Simulation summary

Crystal & Space group & System & Theory & Remark & Result & observed \\
\hline
Co2Fe2Ni3Pd3 & Pm & 1/1 superlattice & r²SCAN & - & magnetic moment 1.29 Bohr magnetons per atom & - \\
antiperovskite OSnSr3 & Pm-3m & - & r²SCAN & - & atomic volume 27.3 A^3/atom & - \\
O4VW & P21/m & 4/4 superlattice & HISS & - & calculated VBM–CBM gap 0.00 eV & - \\
Pd3S & Cmcm & - & LDA & doubtful: it includes the strain energy of another functional's geometry & formation enthalpy -0.27 eV/atom & - \\
Ge2Hf3NZr3 & P-31m & 2/2 superlattice & HSE06 & - & calculated VBM–CBM gap 0.00 eV & - \\
SrMgCu2 & P4/mmm & - & PET-OMat-S (machine-learned potential) & - & shear modulus (VRH average) 22.87 GPa; modulus of elasticity (Hill average) 58.26 GPa; elastic constant C11 60.90 GPa; elastic constant C12 37.28 GPa; elastic constant C13 22.03 GPa; elastic constant C33 106.3 GPa & - \\
Al5W & P6322 & - & PET-OMat-S (machine-learned potential) & - & atomic volume 15.4 A^3/atom & - \\
MgHfZr & P2/m & 1 + 1 superlattice & PBEsol & - & formation enthalpy 0.04 eV/atom & - \\
Fe2RbSe2 & I4/mmm & - & PBEsol & - & electronic density of states near the Fermi level (within about 0.4 eV) 0.652 states/eV per atom; spin polarization P close to the Fermi level 14.41 %; maximum spin magnetic moment on a single atom 2.718 Bohr magnetons & - \\
Fe2TiSi & Fm-3m & - & r²SCAN & - & formation enthalpy -0.54 eV/atom & - \\
Al2Be8CoIr & P-4m2 & 1/1 superlattice & HSE06 & - & calculated VBM–CBM gap 0.94 eV & - \\
AsBiGaIn & Pmm2 & 3/3 superlattice & PET-MAD-S 1.6 (machine-learned potential) & - & atomic volume 30.1 A^3/atom & - \\
Sr2Li2BiSbTe6 & P-1 & 2 + 2 superlattice & PET-OMAD-S (machine-learned potential) & - & formation enthalpy -0.85 eV/atom & - \\
GeHfRu & Pnma & - & vdW-DF3-opt2 & - & electronic density of states near the Fermi level (within about 0.4 eV) 0.449 states/eV per atom & - \\
rock-salt CTa & - & - & rev-vdW-DF2 & - & electronic density of states near the Fermi level (within about 0.4 eV) 0.309 states/eV per atom; shear modulus (VRH average) 230.6 GPa; modulus of elasticity (Hill average) 562.8 GPa; elastic constant C11 754.1 GPa; elastic constant C12 126.0 GPa; elastic constant C44 187.2 GPa & shear modulus 216 GPa (room-temperature experiment of Brown et al. 1966), Young's modulus 560 GPa, C11 595 GPa (B1, single crystal, ultrasonics), C12 150 GPa (B1, single crystal, neutron data), C44 190 GPa (B1, single crystal, neutron data) \\
Cs3RbK2Bi2 & P3m1 & - & PET-OMAD-S (machine-learned potential) & - & atomic volume 50.1 A^3/atom & - \\